scandium aluminate (R3c) (under uniaxial strain of -2.4% in the [0001] direction) was studied in revPBE, where its computed energy gap equals 4.67 eV. Within GGA-PBE, STO (Amm2) (under uniaxial strain of +3% in the [001] direction) is found to have a computed minimum direct band gap of 2.821 eV. In experiments on unstrained SrTiO3 (cubic perovskite), the smallest direct gap is 3.75 eV (Γ-Γ). Within GGA-PBEsol, La2 Ni1 O6 Sc1 (P4/mmm) (remark: doubtful) is found to have a total magnetic moment per atom of 0.02 μB/atom. A 2D form of lead(II) bromide (strained +4.8% along both in-plane axes) was studied in GGA-PBEsol, where its average nearest-neighbor distance equals 3.056 angstrom, its vertical height h between the lowest and highest atoms equals 3.067 angstrom, its distance from bromine to the closest atom in its first coordination shell equals 3.056 angstrom and its longest Br bond length in the first coordination shell equals 3.056 angstrom. Within GGA-PBE, ordered Ga0.75Al0.25As (P-4m2) (biaxial ε_∥ = -1%, (001) plane) (remark: without LO-TO splitting) is found to have an ω_max(Γ) of 372 1/cm. Al1 N3 Sc1 Y1 (Amm2) was studied in HSE, where its computed energy gap equals 1.49 eV. Al4 Cu2 Ir1 Ni1 (Pmm2) was studied in DFT-LDA (remark: doubtful: it includes the strain energy of another functional's geometry), where its E_f equals -0.53 eV per atom. ZrGa2-type TiAl2 (shear strain of +3.6% between the [010] and [100] directions) was studied in EAM (force field), where its strain energy E_s equals 5.438 meV per atom and its shear stress σ_s equals 2.902 GPa. InGaPAs (R3m) was studied in GGA-PBEsol, where its computed energy gap equals 0.31 eV. A 2D form of ordered In0.5Ga0.5S was studied in HSE, where its computed minimum direct band gap equals 3.197 eV. ordered NbZr0.5Ti0.5O4 (P-42m) was studied in DFT-LDA, where its computed energy gap equals 0.00 eV. Na4SnS4 (P-421c) (+2% uniaxial strain along [110]) was studied in HSE06@PBE, where its computed energy gap equals 3.04 eV. Experiment gives unstrained Na4SnS4 (tetragonal, second modification) a band gap of 3.25 eV. Within PET-MAD-S 1.6 (machine-learned potential), ordered SrBiO2Br0.5Cl0.5 (Amm2) is found to have an average volume per atom of 20.7 Å^3/atom. Within r²SCAN, ordered Zn2Ge0.5Si0.5O4 (I-4) (under uniaxial strain of +2% in the [110] direction) (remark: doubtful) is found to have a hole eff. mass (directional harmonic avg.) of 2.731 m₀. Within HSE06@PBE, Ba1 Ge3 O9 Sn1 (P-6c2) (biaxial ε_∥ = +3.6%, (10-10) plane) is found to have a computed energy gap of 4.37 eV. Within GGA-PBEsol, HfSiO4 (Fmmm) (on the lattice of TiSiO4) is found to have a hole eff. mass (directional harmonic avg.) of 1.786 m₀. SnSi4Ge5 (Cm) (+4.5% uniaxial strain along [001]) was studied in GFN1-xTB (tight binding), where its average volume per atom equals 24.5 Å^3/atom. Within r²SCAN, Cd3 Mg4 O7 (Imm2) (under uniaxial strain of +1% in the [010] direction, other dimensions fixed) is found to have an average nearest-neighbor distance of 2.027 angstrom, a distance from cadmium to the closest atom in its first coordination shell of 2.200 angstrom and a longest Cd bond length in the first coordination shell of 2.227 angstrom. Within GGA-PBE, hexagonal close-packed tin (under 1.5 GPa) is found to have a lowest Γ-point phonon frequency excluding acoustic modes (imaginary reported as negative) of 34.24 1/cm. A sheet of TlI (+1.5% biaxial strain in its plane) was studied in rev-vdW-DF2 (remark: without LO-TO splitting), where its ω_max(Γ) equals 88 1/cm. Within GGA-PBEsol, Ca2 Nb1 O6 Sc1 (P4/mmm) (under 1.5 GPa) is found to have a unit cell dimension a of 3.973 angstrom, a cell parameter along the c axis of 8.001 angstrom, a volumetric mass density of 4.128 g cm⁻³, an average nearest-neighbor distance of 2.093 angstrom, a distance from scandium to the closest atom in its first coordination shell of 1.987 angstrom and a longest Sc bond length in the first coordination shell of 2.068 angstrom. Within GGA-PBE, Ir1 Pt1 Si4 Ti2 (Pm) (+3% biaxial (100) strain at constant perpendicular cell length) is found to have a near-Fermi-level density of states (DOS, window half-width ≈ 0.2 eV) of 0.480 states/eV per atom. ordered Na0.25Li0.75H (Pmmm) (biaxial ε_∥ = +0.75%, (100) plane) was studied in DFT-LDA, where its hole eff. mass (directional harmonic avg.) equals 0.614 m₀. Within DFT-LDA, CsGeI2Br (P4/mmm) is found to have a computed energy gap of 0.50 eV. Within GFN1-xTB (tight binding), Al2PAs (Ima2) (remark: doubtful: it includes the strain energy of another functional's geometry) is found to have an E − E(P-4m2 ordering) of 1.322 meV per atom. Mg5S2Se3 (I-4m2) was studied in r²SCAN, where its electron band mass equals 0.25 m₀. Within GGA-PBE, Pt3 V1 (Pm-3m) (biaxial ε_∥ = -1.5%, (111) plane) is found to have a total magnetic moment per atom of 0.31 μB/atom. In the lab, unstrained Pt3 V1 (Pm-3m) shows a saturation moment per atom of 0.025 μB (4.2 K, high-field magnetization to 150 kOe). Within GGA-PBE, Al2 Ge1 O7 Si1 (Cm) (biaxial ε_∥ = +1%, (001) plane) is found to have a longest Si bond length in the first coordination shell of 1.703 angstrom and a strain component in the direction normal to (001) of -0.767 %. Mg2SnSiN4 (C2) (+2.4% biaxial strain in the (001) plane) was studied in GGA-PBE, where its electron band mass equals 0.24 m₀. Pb2ZrTiO6 (P4mm) (-2.4% biaxial strain in the (001) plane) was studied in PET-OMat-S (machine-learned potential), where its lowest Γ-point phonon frequency excluding acoustic modes (imaginary reported as negative) equals 32.05 1/cm. Within HSE06@PBE, B4 zinc(II) oxide (biaxial ε_∥ = -3%, (11-20) plane) is found to have a computed minimum direct band gap of 2.470 eV. In experiments on unstrained ZnO (wurtzite, P63mc), the band gap is 3.2 eV. Within GGA-PBEsol, C1 N5 Ta2 W4 (P3m1) is found to have a near-Fermi-level density of states (DOS, window half-width ≈ 0.4 eV) of 0.356 states/eV per atom.